| Crystal | Symmetry | System | Theory | Mean atomic volume [Å³ per atom] | measured |
|---|---|---|---|---|---|
| Cu2CdSiTe2S2 | Fmm2 | - | PBEsol | 22.7 | - |
| titanium gold arsenide (Ti6AuAs2) | P-62m | - | HSE06 | 16.3 | - |
| B2AsSb | R3m | (0001) biaxial strain, ε = +0.8% | TM | 15.8 | - |
| FeCoAl2 | Fm-3m | at 5 GPa | PBEsol | 11.1 | - |
| cesium sodium arsenide (CsNa2As) | Fm-3m | - | HSE06 | 28.8 | - |
| potassium magnesium antimonide (KMg4Sb3) | R-3m | (0001) biaxial strain, ε = +2% | HSE06 | 31.5 | - |
| omega-phase Ti | - | -0.75% uniaxial deformation along [0001] | HSE06 | 16.8 | unstrained Ti (P63/mmc): volume = 17.66 Å³/atom (diffraction) |
| Tl3OI | Pm-3m | - | HSE06 | 30.6 | - |
| ordered ZrTiGe0.5Si0.5 | P4mm | - | HSE06 | 17.7 | - |
| barium iridium zinc nitride (Ba2IrZnN) | P4/mmm | - | rev-vdW-DF2 | 25.7 | - |
| calcium magnesium sulfide (CaMg2S3) | P-3m1 | - | optB88-vdW | 19.7 | - |
| copper aluminum nickel oxide (Cu3AlNi2O6) | C2/m | - | r2SCAN | 10.2 | - |
| Zr2TaIr | P42/mmc | - | LDA | 17.9 | - |
| NaCdClBr2 | P21/m | - | r2SCAN+D3(BJ)-ATM | 27.3 | - |
| AlB4P3As2 | R3m | at a pressure of 6 GPa | r2SCAN | 13.5 | - |
| Mg-Hf-Ni compound MgHfNi4 | F-43m | - | vdW-DF-C09 | 12.8 | - |
| Ti-Nb-W-Ag compound TiNbWAg | Pmmm | - | PBEsol | 16.3 | - |
| ScIr2In | Fm-3m | - | TM | 16.4 | - |
| Cr-W compound Cr2W | Fmmm | - | r2SCAN | 13.0 | - |
| Ca-La-Ni compound CaLaNi | Cmcm | - | BEEF-vdW | 30.0 | - |
| ordered VW0.5Mo0.5 | Fm-3m | - | LAK | 14.9 | - |
| niobium tungsten oxide (Nb3WO8) | R3m | - | rVV10 | 12.4 | - |
| Mg-La-Sc-Cd compound MgLaScCd | F-43m | - | r2SCAN+D3(BJ) | 26.1 | - |
| titanium molybdenum phosphide (TiMoP2) | P-3m1 | - | optB88-vdW | 15.1 | - |
| LiGeP | P3m1 | - | vdW-DF3-opt1 | 18.7 | - |
| Li4Se3S | P3m1 | - | LDA | 17.4 | - |
| titanium copper germanide (Ti2CuGe) | P4/mmm | (001) biaxial strain, ε = -0.5% | r2SCAN+rVV10+SOC | 14.5 | - |
| CdGaSbS | R3m | - | LDA | 25.7 | - |
| calcium lanthanum tin oxide (CaLa2SnO) | P4/mmm | - | r2SCAN | 25.0 | - |
| gallium selenide (Ga2Se5) | I4/m | - | r2SCAN | 25.3 | - |
| CdZrIrNi | F-43m | - | optB86b-vdW | 16.4 | - |
| HfOS | P4/nmm | - | ωB97X | 13.5 | - |